Benchmark for K4CdV5O15Cl (P4)

Volume
- calculated, r²SCAN: 16.96 Å³/atom
- lab: 16.97 Å³/atom (diffraction)